Calculated properties

| formula | symmetry | system | method | remark | highest zone-center phonon [cm⁻¹] | experiment |
|---|---|---|---|---|---|---|
| HfSeTe | - | ultrathin sheet | PBEsol | without LO-TO splitting | 212 | - |
| CsRbSnI<sub>6</sub> | #216 | - | PBE | without LO-TO splitting | 150 | - |
| wurtzite ZnSe | #186 | - | PBE+D3(BJ) | without LO-TO splitting | 217 | ZnSe (zincblende, F-43m): highest zone-centre phonon = 207 cm⁻¹ (Raman scattering) |
| Pb<sub>2</sub>CGe | #156 | - | r2SCAN | without LO-TO splitting | 449 | - |
| MgHg3SeTe3 | P4/mmm | - | MACE-MPA-0 (machine-learned potential) | without LO-TO splitting | 133 | - |
| ScH<sub>3</sub>O<sub>3</sub> | #176 | - | PBEsol | without LO-TO splitting | 3577 | - |
| BaSrZr<sub>2</sub>O<sub>6</sub> | #225 | on the lattice of BaCaZr2O6 | PBEsol | without LO-TO splitting | 837 | - |
| NaBiS2 | R-3m | -1.5% biaxial strain in the (0001) plane, other dimensions held | PET-OMAD-S (machine-learned potential) | without LO-TO splitting | 263 | - |
| Zr2TaNbN4 | P-6m2 | - | PBEsol | without LO-TO splitting | 664 | - |
| HfZrN<sub>2</sub> | #123 | - | PBE | without LO-TO splitting | 498 | - |
| In2AlSb3 | P3m1 | - | r2SCAN | without LO-TO splitting | 318 | - |
| CuPt-ordered InGaP<sub>2</sub> | - | - | PBEsol | without LO-TO splitting | 351 | InGaP2 (alloy, F-43m): highest zone-centre phonon = 372 cm⁻¹ (infrared transmission) |
| Sr<sub>2</sub>ZrPbO<sub>6</sub> | #123 | on the lattice of Ba2ZrPbO6 | PBE | without LO-TO splitting | 700 | - |
| In<sub>3</sub>GaP<sub>4</sub> | #215 | - | PET-OMat-S (machine-learned potential) | without LO-TO splitting | 316 | - |
| Si<sub>2</sub>GeSn | #156 | - | PW91 | without LO-TO splitting | 368 | - |
| WMo | #65 | +2.4% biaxial strain in the (100) plane, other dimensions held | r2SCAN | without LO-TO splitting | 217 | - |